Computed values

SrCaNb2O6 (space group P4/mmm) was studied in PBEsol, where its lowest q = 0 optical phonon frequency ν_opt (minus sign if imaginary) equals -86.65 1/cm. SnGe2Te3 (space group Cm) (-2% biaxial strain in the (100) plane) was studied in r2SCAN, where its computed minimum direct energy gap equals 0.342 eV. La2Se2HI (space group No. 25) ((100) in-plane biaxial strain of +1%) was studied in HSE06@PBE, where its computed minimum direct energy gap equals 1.329 eV. Within PBE, RuIrSi4 (ruthenium iridium silicide) (space group No. 166) (in the unit cell of RuCoSi4) is found to have a density of electronic states g(E) within roughly 0.2 eV on either side of the Fermi level of 0.395 states/eV per atom. Within r2SCAN+D3(BJ), GaIn3Te2Se2 (space group No. 156) (uniaxial strain ε = +2% along [1-100]) is found to have an average strain perpendicular to the loading direction of -0.499 %. Within PET-OMat-S (machine-learned potential), AuGaTe2 (gold gallium telluride) (space group No. 187) (remark: doubtful: it includes the strain energy of another functional's geometry) is found to have an E_f of 0.00 eV atom⁻¹. NaTlCl3 (sodium thallium chloride) (space group No. 225) was studied in LDA (remark: without LO-TO splitting), where its top zone-centre optical mode equals 254 1/cm. Within HSE06, PbSnO3 (space group Amm2) (+1.5% biaxial strain in the (010) plane) is found to have a computed minimum direct energy gap of 3.111 eV. As measured, unstrained PbSnO3 (Fd-3m) has a band gap of 2.8 eV (powder, UV-vis diffuse reflectance). Within PET-OMat-S (machine-learned potential), elpasolite cesium lithium lanthanum chloride (external pressure of 4 GPa) (remark: without LO-TO splitting) is found to have a top zone-centre optical mode of 310 1/cm. ordered WSe1.5S0.5 (space group No. 8) ((100) in-plane biaxial strain of +1.5%) was studied in r2SCAN+rVV10, where its atomic volume equals 20.5 Å³/atom. alpha-cristobalite silicon(IV) oxide was studied in MACE-MPA-0 (machine-learned potential), where its atomic volume equals 15.5 Å³/atom. In experiments on it, the volume is 14.27 Å³/atom (diffraction). Within PBE+D3(BJ), CdZn2Te3 (cadmium zinc telluride) (space group No. 186) is found to have an E_f of -0.35 eV atom⁻¹. Sc (space group Fm-3m) was studied in SCAN (remark: doubtful: it includes the strain energy of another functional's geometry), where its ΔE vs. HCP equals 60.48 meV/atom. AgTlTe (space group Pnma) (+0.8% biaxial strain in the (001) plane) was studied in HSE06@PBE, where its computed minimum direct energy gap equals 1.164 eV. YCrIr3B (yttrium chromium iridium boride) (space group No. 191) was studied in PBE, where its cell parameter a equals 5.451 Å and its cell length c equals 7.129 Å. Within PBEsol, MnFeCo6 intermetallic (space group No. 123) ((100) in-plane biaxial strain of -1.2%) (remark: doubtful) is found to have a spin polarization P close to the Fermi level of 36.77 % and a strain-induced change in total energy of -0.116 meV/atom. Within PBEsol, L12 NiPt3 (space group Pm-3m) is found to have a density of electronic states g(E) within roughly 0.4 eV on either side of the Fermi level of 1.460 states/eV per atom and a highest spin magnetic moment among all atomic sites of 0.901 μB. Zr3Ga2 (space group P4/mbm) (+0.75% biaxial strain in the (001) plane) was studied in PET-OMAD-S (machine-learned potential), where its strain-induced change in total energy equals 1.167 meV/atom and its avg. in-plane stress (+ = tension) equals 1.241 GPa. lead zirconate titanate 50/50 (space group No. 25) ((001) in-plane biaxial strain of +2.4%) was studied in PBE, where its strain-induced change in total energy equals 6.050 meV/atom and its avg. in-plane stress (+ = tension) equals 3.172 GPa. A free-standing 2D crystal of gallium monoselenide was studied in r2SCAN (remark: doubtful: it includes the strain energy of another functional's geometry), where its E_f equals -0.66 eV atom⁻¹. Within PBEsol, molybdenum (space group No. 229) is found to have an elastic modulus C44 of 109.6 GPa. Experiment gives it a C44 of 109 GPa (body-centered cubic, quoted earlier experiment). Within SCAN, a free-standing 2D crystal of SnGeBi4Te8 (remark: doubtful) is found to have an E_vac − E_CBM of 4.80 eV. Ge4PbC3 (space group No. 156) (in the unit cell of Ge4SnC3) was studied in PBE, where its mean nearest-neighbour (NN) spacing equals 1.985 Å and its average of the 3 shortest interatomic distances from the Pb site equals 2.240 Å. Within PBEsol, ordered Ge0.75Sn0.25 (space group No. 164) is found to have a cell parameter a of 4.161 Å, a cell length c of 13.67 Å, a crystal density of 5.452 g cm⁻³, a mean nearest-neighbour (NN) spacing of 2.499 Å, a smallest first-neighbour distance of tin of 2.592 Å and a longest center-to-vertex distance in the Sn coordination polyhedron of 2.807 Å. Within LDA, Ba2GaTaO6 (space group Fm-3m) is found to have a computed energy gap of 3.81 eV. cupric ferrite (space group No. 227) was studied in PET-OMat-S (machine-learned potential) (remark: without LO-TO splitting), where its top zone-centre optical mode equals 582 1/cm. Experimentally, CuFe2O4 (I41/amd) has a highest zone-centre phonon of 696 cm⁻¹ (powder, nanostructure, Raman spectroscopy at room temperature). Within PBEsol, GaAlN2 (space group R-3m) is found to have a crystal density of 5.849 g cm⁻³, a mean nearest-neighbour (NN) spacing of 2.055 Å, a cell parameter a of 2.925 Å, a cell length c of 14.33 Å and an average of the 6 shortest interatomic distances from the Al site of 2.040 Å. Within PBE, GaAlAsSb (space group P3m1) is found to have a VRH shear modulus G of 33.27 GPa, a Hill-averaged Young's modulus of 82.96 GPa, an elastic modulus C11 of 104.4 GPa, an elastic modulus C12 of 35.02 GPa and an elastic modulus C13 of 23.46 GPa. Sc2AlN3 (scandium aluminum nitride) (space group No. 139) was studied in PET-OMAD-S (machine-learned potential), where its bulk modulus equals 208 GPa. Within HSE06, Pb2SiN2Cl2 (space group No. 12) (external pressure of 2 GPa) is found to have a computed minimum direct energy gap of 3.357 eV. platinum diarsenide (space group No. 164) (initial symmetry C2/m) was studied in rSCAN, where its density of electronic states g(E) within roughly 0.4 eV on either side of the Fermi level equals 0.408 states/eV per atom. Within PBE, a free-standing 2D crystal of VSSe (in-plane strain: +0.5%, biaxial) is found to have a net spin moment of 0.33 Bohr magnetons per atom.